{"compound": "cubic La3 Mg1 O1", "space_group": "Pm-3m, No. 221", "system": "ε_[001] = +2%, uniaxial", "method": "OFR2", "electronic density of states near the Fermi level (within about 0.2 eV) [states/eV per atom]": 0.796}
{"compound": "tetragonal Al1 Fe2 Ga1 Ni12", "space_group": "I4/mmm, No. 139", "method": "MS-B86bl", "electronic density of states near the Fermi level (within about 0.4 eV) [states/eV per atom]": 0.565, "spin polarization near E_F [%]": -41.79, "highest spin magnetic moment among all atomic sites [Bohr magnetons]": 3.048}
{"compound": "orthorhombic Al1 B3 P4", "space_group": "Amm2, No. 38", "method": "DFT (PBEsol)", "isotropic shear modulus μ (Hill approximation) [GPa]": 98.41, "VRH Young's modulus [GPa]": 236.7, "Poisson's ratio (Hill)": 0.203, "Vickers hardness predicted by an empirical model [GPa]": 14.86, "longitudinal wave velocity of the polycrystalline aggregate [km s⁻¹]": 9.758}
{"compound": "PbZn4S5", "space_group": "I-4m2", "method": "MS0", "formation energy [eV atom⁻¹]": -0.67}
{"compound": "BI3", "space_group": "P63/m", "system": "at 6 GPa", "method": "r²SCAN+D3(BJ)", "V/N [Å3/atom]": 28.6, "experiment": "BI3 (P63/m) at ambient pressure: volume 38.48 Å³/atom (diffraction)"}
{"compound": "monoclinic Co3 Cu4 Pt1", "space_group": "P2/m, No. 10", "system": "-0.8% (001) biaxial strain", "method": "r2SCAN meta-GGA", "net spin moment [Bohr magnetons per atom]": 0.73}
{"compound": "Ga2TeSe", "space_group": "Ima2", "method": "PET-MAD-S 1.6 (machine-learned potential)", "formation energy [eV atom⁻¹]": -0.35}
{"compound": "rhombohedral In1 S2 Sc1", "space_group": "R-3m, No. 166", "method": "r2SCAN meta-GGA", "θ_D from the mean sound velocity [K]": 313.8}
{"compound": "Ba4Al6O12Te", "space_group": "I-43m", "method": "HSE06 hybrid DFT", "calculated smallest direct gap [eV]": 3.740}
{"compound": "monoclinic Cu2 Ir1 Ni1", "space_group": "C2/m, No. 12", "system": "+2% (100) biaxial strain, out-of-plane dimension fixed", "method": "vdW-DF-cx", "electronic density of states near the Fermi level (within about 0.2 eV) [states/eV per atom]": 1.100, "Fermi-surface average of v_F [10⁵ m/s]": 2.605}
{"compound": "tetragonal Ag3 Ti2", "space_group": "I4/mmm, No. 139", "method": "PET-OMat-S (machine-learned potential)", "elastic stiffness coefficient c11 [GPa]": 102.5, "elastic stiffness coefficient c12 [GPa]": 117.9, "elastic stiffness coefficient c13 [GPa]": 94.72, "elastic stiffness coefficient c33 [GPa]": 141.1, "elastic stiffness coefficient c44 [GPa]": 58.93}
{"compound": "TiNbNi2Cu2", "space_group": "P-3m1", "method": "PET-OMat-S (machine-learned potential)", "remark": "without LO-TO splitting", "top zone-centre optical mode [1/cm]": 309}